Computed values

crystal, symmetry, case, functional, remark, result, measured
tetragonal Sc2InAlN4, I-4m2, "Cd(Sc) (site 1 of 2), 1/8 substitution", DFT-r2SCAN, -, a 4.497 angstrom; lattice parameter c 8.861 angstrom; mean dopant–neighbour distance over the 6 closest atoms 2.379 angstrom; relative variation of the volume per atom 0.865 %, -
(100) orthorhombic YNiSi3 surface, Cmmm, 7.8 Å thick, DFT-PBEsol, -, calculated band gap E_g 0.0 eV, "bulk YNiSi3 (Cmmm): band gap 0 eV (a metal, no gap)"
triclinic SnGe3, P1, "V(Sn)[0] (next to 1 Ge and 3 Sn), 24-atom supercell, Sn-rich conditions", DFT (LDA), doubtful: it includes the strain energy of another functional's geometry, E_f 1.4 eV, -
ZrLi, P4/nmm, -, DFT-r2SCAN, -, DOS within ~0.2 eV of E_F 0.798 states/eV per atom; average band velocity magnitude at E_F 2.625 10⁵ m/s, -
Ni6CuAgAl8, Cmmm, -, DFT-PBEsol, -, mean bond length at the Cu site for 14-fold coordination 2.719 angstrom, -
(110) orthorhombic ZrSnS4 surface, Imma, 7.6 Å thick, DFT-PBEsol, -, ionization potential (IP) 6.1 eV, -
(010) monoclinic HfNbAl6 surface, C2/m, 9.7 Å thick, DFT-PBE, -, vacuum work function 4.3 eV, -
cubic ZnCd3O4, P-43m, "V(Zn)[0], 32-atom host supercell, chemical potentials taken from the elemental phases", DFT-PBE, -, E_f 5.5 eV, -
rhombohedral NbSSe, R3m, "nanosheet, 1L", DFT-PBE, doubtful: it includes the strain energy of another functional's geometry, ΔH_f -0.9 eV atom⁻¹, -
ferroelectric LiNbO3, R3c, -, PET-OMAD-S (machine-learned potential), -, mean atomic volume 11 Å^3/atom, "volume 10.61 Å³/atom (293 K, diffraction)"
akimotoite (MgSiO3), R-3, "(0001) surface, 18.3 Å film", HSE06@PBE, -, calculated band gap E_g 5.6 eV, "bulk MgSiO3 (enstatite, Pbca): band gap 8.8 eV (300 K, normal-incidence specular reflectance)"
monoclinic Cd5HgS3Te3, Pm, "V(Cd)[0] (site 2 of 5), 24-atom host supercell, chemical potentials taken from the elemental phases", rSCAN, doubtful: it includes the strain energy of another functional's geometry, E_f 2.6 eV, -